Simulation summary

[GGA-PBEsol] K5AgSe3 in P-62m, +0.75% biaxial strain in the (0001) plane: volume per atom = 36.2 A^3/atom
[r²SCAN+rVV10] TiTa in R-3m: mean density of states in a window of roughly ±0.2 eV centred on E_F = 1.348 states/eV per atom, mean Fermi speed = 4.405 10⁵ m/s
[HSE] InGaPAs in R3m: calculated band gap E_g = 0.72 eV
[GGA-PBE] WGeSiO6 in P2, +3% uniaxial strain along [001], other dimensions held: average nearest-neighbor distance ⟨d_NN⟩ = 1.713 Å, min. Si–1NN distance = 1.644 Å, longest Si–X distance (X = first-shell neighbor) = 1.648 Å
[rev-vdW-DF2] 2H-NbS2 in P63/mmc, at 2 GPa: volume per atom = 18.7 A^3/atom
[GGA-PBEsol] Zr3Si3N8 in R3 (remark: doubtful: it includes the strain energy of another functional's geometry): formation energy from the elements = -1.25 eV atom⁻¹
[GGA-PBE] InAlO3 in R3c (remark: without LO-TO splitting): highest optical phonon frequency at Γ = 656 cm⁻¹
[DFT-LDA] Bi2Se3 in Pnma, -1.5% biaxial strain in the (010) plane: volume per atom = 26.7 A^3/atom [experiment: unstrained Bi2Se3 (Pnma): volume 28.11 Å³/atom (diffraction)]
[r²SCAN] ScAu2 in I4/mmm (remark: without LO-TO splitting): highest optical phonon frequency at Γ = 213 cm⁻¹
[r²SCAN+D3(BJ)] NbNCl in Pmn21: mean density of states in a window of roughly ±0.2 eV centred on E_F = 0.339 states/eV per atom
[PET-OMat-S (machine-learned potential)] wurtzite InSb, +3.6% uniaxial strain along [11-20], other dimensions held: frequency of the lowest Γ-point optical mode (negative values denote imaginary frequencies) = 31.88 cm⁻¹
[GGA-PBE] TiO2 in P42/nmc: volume per atom = 10.2 A^3/atom [experiment: TiO2 (P42/mnm): volume 10.41 Å³/atom (diffraction)]
[r²SCAN] wurtzite InAs in P63mc: frequency of the lowest Γ-point optical mode (negative values denote imaginary frequencies) = 40.58 cm⁻¹
[GGA-PBEsol] LiNbO3-type ZnTiO3 in R3c: volume per atom = 10.2 A^3/atom
[SevenNet-0 (machine-learned potential)] Pb8Cd2S5Te5 in Cm, +1% uniaxial strain along [100]: strain energy = 0.340 meV per atom, tension-positive uniaxial stress = 0.335 GPa
[RPBE] rutile GeO2 in P42/mnm: calculated band gap E_g = 0.48 eV [experiment: band gap 4.68 eV (rutile, 10 K, optical absorption)]
[GGA-PBE] ordered Ge0.25Si0.75 in R3: calculated band gap E_g = 0.43 eV
[GGA-PBEsol] CuAl2Se4 in Fd-3m: ρ = 5.091 g cm⁻³, average nearest-neighbor distance ⟨d_NN⟩ = 2.416 Å, lattice parameter a = 10.42 Å, average Al-site bond length (6 nearest neighbors) = 2.543 Å
[r²SCAN+rVV10] hexagonal GeSb2Te4: CBM effective mass = 0.14 m0
[GGA-PBEsol] CoNi7Ge4Si4 in Pm, -1% biaxial strain in the (010) plane: mean density of states in a window of roughly ±0.4 eV centred on E_F = 0.298 states/eV per atom, strain energy = 1.218 meV per atom, direction-averaged in-plane stress σ_ip (positive for tension) = -1.616 GPa
[GGA-PBEsol] Mg6ZnO7 in R-3m, -2.25% biaxial strain in the (10-10) plane, other dimensions held: reciprocal of the direction-averaged inverse hole effective mass = 1.633 m0, strain energy = 13.50 meV per atom, direction-averaged in-plane stress σ_ip (positive for tension) = -10.40 GPa
[SevenNet-l3i5 (machine-learned potential)] Y3InN4 in R-3m, -0.8% uniaxial strain along [0001]: strain energy = 0.685 meV per atom, tension-positive uniaxial stress = -1.935 GPa
[GGA-PBE] Ti2IrNiSi2 in P21/m: lattice parameter a = 6.231 Å, b-axis length = 3.757 Å, unit cell dimension c = 7.162 Å, ρ = 7.979 g cm⁻³, average nearest-neighbor distance ⟨d_NN⟩ = 2.433 Å, angle β between the conventional lattice vectors a and c = 90.40 deg
[r²SCAN] TaVH in Cm, -3% biaxial strain in the (001) plane, other dimensions held: mean density of states in a window of roughly ±0.2 eV centred on E_F = 0.546 states/eV per atom, mean Fermi speed = 4.919 10⁵ m/s
[PW91] SnSi5C6 in P3m1: reciprocal of the direction-averaged inverse hole effective mass = 0.619 m0
[PET-OMat-S (machine-learned potential)] W2Mo2GeSi7 in P4mm: frequency of the lowest Γ-point optical mode (negative values denote imaginary frequencies) = 80.64 cm⁻¹
[DFT-LDA] Janus PtSSe, +2.4% biaxial strain in the (0001) plane: calculated band gap E_g = 0.00 eV
[GGA-PBEsol] HfRuN2 in P-3m1: volume per atom = 10.8 A^3/atom
[GGA-PBEsol] Nb5N6 in P63/mcm, +1.2% uniaxial strain along [11-20]: strain energy = 2.045 meV per atom, tension-positive uniaxial stress = 5.088 GPa
[GGA-PBE] MnFePd3Ni3 in P-4m2: calculated band gap E_g = 0.00 eV
[GGA-PBEsol] ordered AlP0.8As0.2 in I-4: volume per atom = 21.0 A^3/atom
[GGA-PBEsol] Hf4ZrSe10, sheet: average nearest-neighbor distance ⟨d_NN⟩ = 2.655 Å, thickness excluding van der Waals radii = 3.157 Å, lattice parameter a = 3.715 Å, b-axis length = 32.15 Å, average Zr-site bond length (6 nearest neighbors) = 2.675 Å